Compound; Symmetry; experiment; Theory; Remark; Volume per atom [Å3/atom]
Mg3ZnO4; Pm-3m; -; WC; -; 9.6
monoclinic Na2AgIn3S6; C2/m; -; PET-OMat-S (machine-learned potential); -; 21.2
trigonal ordered Mg0.5Zn0.5Se; P3m1; -; PET-OMat-S (machine-learned potential); -; 25.3
trigonal In2AlAsSb2; P3m1; -; PBE; -; 32.0
cubic RuPd3; Pm-3m; -; PET-OMAD-S (machine-learned potential); -; 14.2
trigonal Zn2PI; P3m1; -; PET-OMAD-S (machine-learned potential); -; 25.0
monoclinic PtSeS; P21/c; -; PBE; doubtful: it relaxed to a cell whose proportions differ from the given one's by over 8%; 24.2
monoclinic In4SbPAs2; Pm; -; PBEsol; -; 29.1
monoclinic Hf3S4Se2; Cm; -; PET-OMAD-S+D3(BJ) (machine-learned potential); -; 21.0
monoclinic ordered In0.5Ga0.5Te; P2/m; -; SevenNet-l3i5 (machine-learned potential); -; 29.0
rock-salt NiO; -; volume = 9.12 Å³/atom (diffraction); PBEsol; not the ground state; 8.7
hexagonal ZrWC2; P-6m2; -; MACE-MPA-0 (machine-learned potential); -; 11.2
HfWN2; P-6m2; -; SevenNet-l3i5 (machine-learned potential); doubtful: it relaxed to a cell whose proportions differ from the given one's by over 8%; 11.0
AlInGa2As4; Pm; -; PBE; -; 25.0
tetragonal Ti3NbN4; I4/mmm; -; PET-OMat-S (machine-learned potential); -; 10.0
Bi2O2Te; I4/mmm; -; MACE-MPA-0 (machine-learned potential); -; 20.6
TiGaO3; R3c; -; SevenNet-0 (machine-learned potential); -; 10.6
hexagonal TaMoC2; P-6m2; -; r²SCAN; -; 10.9
trigonal CaGaGeH; P3m1; volume = 17.90 Å³/atom (diffraction); revPBE+D3(BJ); -; 16.8
tuite (Ca3P2O8); -; volume = 11.42 Å³/atom (diffraction); r²SCAN; -; 11.4
cubic ordered InSb0.25P0.75; P-43m; -; PET-OMAD-S (machine-learned potential); -; 27.5
rhombohedral Li2TaNbO6; R3; -; MACE-MPA-0+D3(BJ) (machine-learned potential); -; 10.7
ScAlMgO4; R3m; -; SevenNet-0 (machine-learned potential); -; 11.1
zinc-blende Sn0.5Ge0.5; -; -; PET-OMat-S (machine-learned potential); -; 30.0